| Compound | Space group | Case | Functional | Remark | Result | measured |
|---|---|---|---|---|---|---|
| zinc-blende GeC | F-43m | arsenic substitutional on carbon, 1 of 16 replaced | r2SCAN | - | a-axis length 4.637 Å; ⟨dNN⟩ (dopant site, 4-fold coordination) 2.311 Å; relative change in mean atomic volume 4.429 % | - |
| GaBSb2 | R3m | (11-20) surface, 4.0 Å film | r2SCAN | - | CBM depth below vacuum 4.10 eV | - |
| wurtzite CdS | P63mc | - | PBE | - | average volume per atom 26.1 Å³/atom | volume 25.12 Å³/atom (diffraction) |
| rhombohedral ordered Cd0.5Hg0.5S0.5Se0.5 | R3m | neutral mercury-on-selenium antisite, biaxial ε∥ = -3%, (0001) plane in the ordered lattice's basis, cell size 28 atoms, μi at pure-element values | LDA | doubtful: it includes the strain energy of another functional's geometry | formation enthalpy 2.46 eV | - |
| cubic ordered Cs0.75Rb0.25H | Pm-3m | - | PBE | - | ⟨ε∞⟩ 3.085 | - |
| MgO | Fm-3m | (001) surface, 17.0 Å film | HSE06+D3(BJ) | - | calculated minimum direct band gap 4.962 eV | bulk MgO (magnesia, Fm-3m): band gap 7.8 eV |
| cubic Co3Cu (111) | Pm-3m | 6.1 Å thick | PW91 | doubtful | near-EF spin polarization -79.97 % | - |
| rhombohedral Bi2Te3 | R-3m | nanosheet, 3L | LDA | - | E_vac − E_VBM 5.15 eV | Bi2Te3 (R-3m): ionisation energy 5.3 eV (photoemission threshold) |
| FeCoNi | Imm2 | - | PET-OMat-S (machine-learned potential) | - | E_f 0.01 eV/atom | - |
| TiH2 | - | (101) film, about 8 Å thick, with F for the outermost H | LDA | - | E_vac − EF 4.42 eV | - |
| orthorhombic ordered Hf0.5Zr0.5MoSi | Pmc21 | neutral hafnium vacancy, 24-site supercell | vdW-DF-cx | - | average DOS within approximately ±0.4 eV of the Fermi level 0.421 states/eV per atom | - |
| tetragonal MgIn2S4 | I41/amd | antimony substitutional on sulfur, 1 of 16 replaced | PBEsol | - | a-axis length 7.620 Å; c-axis lattice parameter 10.97 Å; ⟨dNN⟩ (dopant site, 4-fold coordination) 2.828 Å; relative change in mean atomic volume 2.375 % | - |